Simulation summary

1. HfTiSn in P63/mmc: DFT (r2SCAN) crystallographic density Dx 9.74 g cm⁻³, energy relative to competing phases 52 meV per atom, cohesive energy 5.15 eV per atom, DOS(EF) 0.24 per eV per atom
2. NaInSe2 in I-42d: DFT (PBEsol) crystallographic density Dx 4.10 g cm⁻³
3. Sr2Pd2Cd in Immm: DFT (r2SCAN) net magnetization 0.0 μ_B/atom
4. B2 potassium chloride in Pm-3m, gap: G0W0: the Bethe-Salpeter equation (on r²SCAN's bands, from G0W0's gap) calculated E_opt (lowest bright exciton, QP gap from G0W0) 7.64 eV
5. CaMg2Pd2 in I4/mmm: r²SCAN, from the optical spectrum Drude plasma frequency 5.69 eV
6. SrCaAs2 in P-62m, start: r²SCAN: GW (G₀W₀@r²SCAN) calculated bandgap energy 1.0 eV
7. ThOsBN in P4/nmm: DFT (r2SCAN) net magnetization 0.0 μ_B/atom
8. Li2CaTeI2 in R3m: r²SCAN+rVV10 crystallographic density Dx 3.80 g cm⁻³, energy relative to competing phases 32 meV per atom, cohesive energy 3.33 eV per atom
9. potassium difluoroiodate in P21: r²SCAN+rVV10 volume per atom 17 Å3/atom; vs expt.: KIO2F2 (Pca21): volume 17.53 Å³/atom (diffraction)
10. CuTh5PO9 in P-3m1: DFT (r2SCAN) net magnetization 0.0 μ_B/atom
11. CaIn2Te3I2 in P3m1: r²SCAN+rVV10 CBM effective mass 0.60 mₑ
12. LuSeBr in Pmmn: r²SCAN+D4 minimum energy spacing between the highest and second-highest valence bands near the band edge 0.11 eV, mh* along the lightest direction 0.34 mₑ, energy separation between the highest and second-highest valence bands at the VBM k-point 0.17 eV, in-plane electron effective mass anisotropy ratio (max/min) 3.0, electron effective mass along the lightest in-plane direction 0.42 mₑ
13. NaCaLaTe3 in Imm2: DFT (r2SCAN) net magnetization 0.0 μ_B/atom
14. CaZnSn2P4 in I-4: DFT (r2SCAN) maximum eigenvalue of the hole effective-mass tensor 1.24 mₑ, energy separation between the highest and second-highest valence bands at the VBM k-point 0.03 eV, minimum energy separation to the next conduction band for states near the CBM 0.56 eV, minimum energy spacing between the highest and second-highest valence bands near the band edge 0.00 eV, average effective mass of the heavier carrier 1.22 mₑ
15. Fe3Rh2Ga in P-3m1: r²SCAN+rVV10 current spin polarization 71 %, rms Fermi velocity 5.55 10⁵ m/s, smallest principal plasma frequency 4.07 eV, resistivity–MFP product 18.0 10⁻¹⁶ Ω m², best-axis ρλ product 17.4 10⁻¹⁶ Ω m², product of bulk resistivity and mean free path along the least favourable axis 19.2 10⁻¹⁶ Ω m²
16. SrCdAsF in P4/nmm: r²SCAN+rVV10 formation energy -2.1 eV per atom
17. EuCN2 in Pnma: the Hubbard-I limit (on PBEsol, with multiplets scaled to measurement) f-ion oxidation state (Hubbard-I) 2
18. BaMg2Ge2 in I4/mmm: HSE06 with spin-orbit coupling HSE06 band gap including spin–orbit coupling 0.00 eV, E_inv (HSE06, negative for inverted bands) 0.13 eV
19. Rb3Ta3O6(BO3)2 in P-62m: DFT (r2SCAN) maximum zone-center phonon frequency without the nonanalytic correction 1298 cm⁻¹, Raman efficiency of the most intense line between 120 and 400 cm⁻¹ 50.7 10⁻⁹ per cm and steradian, differential Raman cross-section per unit volume summed over all non-LO lines between 120 and 400 cm⁻¹ 151.8 10⁻⁹ per cm and steradian, fraction of the full spectrum's integrated Raman intensity due to the strongest line from 120 to 400 cm⁻¹ 17 %
20. ytterbium disilicide in P6/mmm: isotropic Eliashberg theory in PBEsol superconducting critical temperature Tc from the isotropic Eliashberg equations 0.0 K
21. silver tetrabromomercurate in I-4: hybrid DFT (HSE06) calculated bandgap energy 2.4 eV
22. Li3MgPt2Ge2 in P-4m2: DFT (r2SCAN) smallest principal plasma frequency ħω_p 6.36 eV, total solar absorptance of a smooth, flat surface 28 %, negative of the ratio of the real to the imaginary part of the permittivity at 633 nm 3.09, power reflection coefficient at 633 nm 83 %, daylight transmittance at a film thickness of 10 nm 74 %
23. Tl3BS3 in P21/m: DFT (r2SCAN) CBM effective mass 0.36 mₑ
24. ordered Ga0.5Al0.5N in Pmm2: hybrid DFT (HSE06) volume per atom 11 Å3/atom